hybrid DFT (HSE06) run on YCoP2 in I-4m2 finished: bulk modulus = 139 GPa
r²SCAN+rVV10 run on GaAlSrPo₄ in I222, No. 23 finished: hole mass (harmonic mean over directions) = 0.197 m_e
AM05 run on YOH in R3̄m, No. 166 finished: calculated band gap = 2.77 eV [expt.: YOH (fcc): optical gap = 3.6 eV (film, direct allowed transitions, approximate value)]
r²SCAN+SOC run on lead dioxide in C2/m, No. 12 finished: volume = 14.7 Å³ per atom [expt.: PbO2 (P42/mnm): volume = 13.87 Å³/atom (diffraction)]
MACE-MPA-0 (machine-learned potential) run on Zn-Y-Sn compound ZnYSn₂ in P4/mmm, No. 123 finished: volume = 23.4 Å³ per atom
B1WC run on zirconium molybdate in C2/c, No. 15 finished: calculated smallest direct gap = 4.375 eV
hybrid DFT (HSE06) run on GaIn₄BAs₆ in C222, No. 21 finished: mean electron effective mass = 0.04 electron masses
DFT (r2SCAN) run on Cd6S2Te3Se in Cm finished: bulk modulus = 47 GPa
optB88-vdW run on LaTiC (lanthanum titanium carbide) in Pmmn, No. 59 finished: volume = 20.6 Å³ per atom
DFT (PBEsol) run on zinc-blende gallium arsenide, +1.2% axial strain in the [111] direction finished: energy relative to the unstrained cell = 1.128 meV/atom, uniaxial stress, positive in tension = 1.548 GPa
rigid-ion Morse (force field) run on CaMgSn₂O₆ (calcium magnesium tin oxide) in Imm2, No. 44 finished: bulk modulus = 172 GPa
DFT (PBEsol) run on Y-Pd-Ni-Al compound Y₂PdNiAl₄ in Amm2, No. 38 finished: density of states within about 0.2 eV of the Fermi level = 0.469 states/eV per atom, shear modulus (Hill average) = 54.08 GPa, Young's modulus (Hill average) = 136.8 GPa, Poisson's ratio (Hill average) = 0.265, longitudinal speed of sound in a polycrystal = 5.712 km/s, transverse speed of sound in a polycrystal = 3.228 km/s
rigid-ion Morse (force field) run on SiGeO₄ in P1, No. 1, pressure: 6 GPa finished: volume = 11.5 Å³ per atom
PET-OMAD-S (machine-learned potential) run on Ba-Sr-Ag-Bi compound BaSrAgBi in F4̄3m, No. 216, (111)-plane biaxial strain: +4.5% finished: volume = 35.5 Å³ per atom
DFT (PBEsol) run on Ba2SrNiO4 in C2/c finished: volume = 16.9 Å³ per atom
AM05+SOC run on C15 Ni₂La in Fd3̄m, No. 227 finished: calculated band gap = 0.00 eV [expt.: Ni2La (phase not stated): band gap = 0 eV (a metal, no gap)]